Computed values

r2SCAN+rVV10 with HSE06 band edges predicts that BaAg<sub>5</sub>(10-10) on top of MgO(100) (remark: this method failed a lab check: a barrier's change between two metals on one substrate) has an electron barrier of 3.68 eV and a hole barrier of 3.01 eV.
r2SCAN gives Ta<sub>4</sub>Sr<sub>3</sub>O<sub>12</sub> in Im-3, No. 204 a net magnetic moment of 0.00 μB per atom.
r2SCAN+rVV10 gives a TiN(001) coating on rhombohedral trifluoride-type AlF<sub>3</sub>(11−20) a spacing of 2.07 Å.
r2SCAN+rVV10 gives Ru(10-10) deposited on SrTiO<sub>3</sub>(100) a shortest distance across of 2.05 Å and an interface dipole of 0.332 eV.
r2SCAN with hybrid band edges predicts that amorphous Si<sub>0.8</sub>Sc<sub>0.2</sub>O<sub>1.63</sub>N<sub>0.18</sub> on 4H-SiC (remark: a learned potential made the glass; this method failed a lab check: barrier for electrons) has an electron barrier of 2.49 eV.
r2SCAN+rVV10 with HSE06 band edges gives TiSi<sub>2</sub>(010) (Cmcm) on top of GaF<sub>3</sub>(01-12) (remark: this method failed a lab check: a barrier's change between two metals on one substrate) an electron barrier of 2.21 eV and a hole barrier of 5.55 eV.
r2SCAN+rVV10 predicts that Pnnm PtGe2(010) on P63mc AlN(10-10) has a shortest distance across of 1.95 Å and an interface dipole of 0.459 eV.
r2SCAN+rVV10 with HSE06 band edges gives RuSb<sub>2</sub>(010) covered by SrHfO<sub>3</sub>(001) a valence offset (film less substrate) of -2.89 eV and a conduction offset (film less substrate) of 2.33 eV.
r2SCAN+rVV10 with HSE06 band edges gives In(101) on top of BaF<sub>2</sub>(111) (remark: this method failed a lab check: a barrier's change between two metals on one substrate) an electron barrier of 3.04 eV and a hole barrier of 5.80 eV.
r2SCAN+rVV10 with HSE06 band edges predicts that R-3m YOF(0001) on P63/mmc MoSe2(0001) has a valence offset (film less substrate) of -2.16 eV and a conduction offset (film less substrate) of 3.10 eV.
r2SCAN+rVV10 with HSE06 band edges predicts that P63mc AlN(0001)B on P-3m1 CaMg2N2(0001), fit 2 has a valence offset (film less substrate) of -2.22 eV and a conduction offset (film less substrate) of 0.116 eV.
r2SCAN+rVV10 with HSE06 band edges predicts that Ru(10-11) on top of InOF(101) (remark: this method failed a lab check: a barrier's change between two metals on one substrate) has an electron barrier of 0.0534 eV and a hole barrier of 3.09 eV.
r2SCAN+rVV10 gives BaSe(100) deposited on PbTe(100) a work of separation of 0.702 J/m², a shortest distance across of 3.23 Å and an interface dipole of -1.31 eV.
r2SCAN+rVV10 gives YPt<sub>3</sub>(111) deposited on Au(111) a work of separation of 3.05 J/m², a shortest distance across of 2.87 Å and a contact potential of -0.758 eV.
r2SCAN+rVV10 predicts that Fm-3m Co2MnGe(110) on Pm-3m BaZrO3(110) has a shortest distance across of 1.89 Å and an interface dipole of 1.40 eV.
r2SCAN gives Hf<sub>2</sub>BiYO<sub>8</sub> in P2, No. 3 an electronic permittivity by r2SCAN of 4.74.
r2SCAN predicts that Mn<sub>3</sub>Ta<sub>2</sub>Ge in P6<sub>3</sub>/mmc, No. 194 has a formation energy of -0.22 eV per atom.
r2SCAN predicts that Zn<sub>2</sub>SiO<sub>5</sub> in Imm2, No. 44 has a shear modulus of 32 GPa and a Young's modulus of 87 GPa.
r2SCAN with HSE06's edges predicts that cubic HfO2 in Fm-3m has a Schottky barrier for electrons against Ru(0001) by r2SCAN with HSE06's edges of 1.85 eV and a Schottky barrier for holes against Ru(0001) by r2SCAN with HSE06's edges of 3.56 eV.
HSE06 + SOC predicts that the interface of In<sub>0.25</sub>Al<sub>0.75</sub>As<sub>0.375</sub>P<sub>0.625</sub> with ZnSTe (Te fraction 0.5625), pseudomorphic on GaAs(110) (remark: this method failed a lab check: barrier for electrons) has an electron barrier from the first layer into the second of 0.256 eV.
r2SCAN+rVV10 with HSE06 band edges predicts that 1L-MoSeS/1L-MoSTe (remark: this method failed a lab check: barrier for holes) has a hole barrier from the lower sheet into the upper of 1.44 eV.
r2SCAN+rVV10 with HSE06 band edges gives Rb<sub>2</sub>S<sub>3</sub>(110) covered by K<sub>2</sub>O(111) a valence offset (film less substrate) of 1.03 eV and a conduction offset (film less substrate) of 1.85 eV.
r2SCAN+rVV10 with HSE06 band edges gives 1L-Mo<sub>0.5</sub>W<sub>0.5</sub>Se<sub>2</sub>/1L-HfS<sub>2</sub> an electron barrier from the lower sheet into the upper of 1.17 eV.
r2SCAN+rVV10 with HSE06 band edges gives InS(010) covered by NaBr(110), fit 2 a valence offset (film less substrate) of -1.70 eV and a conduction offset (film less substrate) of 1.75 eV.
r2SCAN+rVV10 with HSE06 band edges predicts that monolayer InSe on NbC(100) (remark: this method failed a lab check: a barrier's change between two contacts, against spectra) has an electron barrier of -0.0138 eV and a hole barrier of 2.43 eV.
r2SCAN gives the (11-20) surface of BaNb4O11 in P6322 an ionization potential of 6.65 eV.
r2SCAN+rVV10 predicts that Im-3m Nb(100) on Fm-3m CaF2(111), fit 3 (remark: this method failed a lab check: work of separation) has a work of separation of 0.913 J/m².
r2SCAN+rVV10 with HSE06 band edges gives Fe(100) on top of Ca<sub>4</sub>Bi<sub>2</sub>O(001) (remark: this method failed a lab check: a barrier's change between two metals on one substrate) an electron barrier of 0.403 eV and a hole barrier of 0.520 eV.
r2SCAN+rVV10 gives C2221 Y3TaO7(110) on P42/nmc ZrO2(101) a work of separation of 2.96 J/m², a shortest distance across of 2.03 Å and an interface dipole of -0.336 eV.
r2SCAN+rVV10 gives MgCu<sub>2</sub>(100) deposited on CaO(100) (remark: this method failed a lab check: work of separation) a work of separation of 1.22 J/m².
r2SCAN+rVV10 with HSE06 band edges predicts that InP(110) covered by rhombohedral LaAlO<sub>3</sub>(11-20) has a valence offset (film less substrate) of -2.61 eV and a conduction offset (film less substrate) of 1.25 eV.
G₀W₀@r2SCAN predicts that PbCa<sub>2</sub>O<sub>4</sub> in Pbam, No. 55 has a theoretical band gap by G0W0 of 3.13 eV. When it is measured, the optical gap is 2.94 eV (from a Tauc plot, at an unstated temperature, by diffuse reflectance, on a powder).